Calculated properties

formula; space group; experiment; theory; volume [Å³ per atom]
orthorhombic yttrium indium nitride Y4InN3; Cmcm, no. 63; -; r2SCAN meta-GGA; 18
tetragonal Ni-Mn-Ga compound Ni2MnGa; I4/mmm, no. 139; -; r2SCAN+rVV10; 12
Cd3Ga2Ge3O12; Ia-3d; -; r2SCAN meta-GGA; 11
MgNb2O6; Pbcn; volume 11.31 Å³/atom (diffraction); r2SCAN meta-GGA; 11
tetragonal Ca-Au-Zn compound CaAu5Zn; I-4m2, no. 119; -; r2SCAN meta-GGA; 19
orthorhombic strontium samarium aluminum oxide SrSmAl3O7; Cmm2, no. 35; -; r2SCAN meta-GGA; 13
Zn4TeS3; R3m; -; HSE06 hybrid DFT; 22
olivine-type LiNiPO4; -; volume 9.81 Å³/atom (diffraction); r2SCAN+U; 10
orthorhombic hafnium zinc carbide Hf2ZnC; Cmcm, no. 63; -; r2SCAN meta-GGA; 16
V5C2; C2/m; -; r2SCAN meta-GGA; 11
Cu6ZnFe2Sn3S12; I-4; -; r2SCAN meta-GGA; 20
orthorhombic As1 Ga1 Si1; Imm2, no. 44; -; r2SCAN+rVV10; 22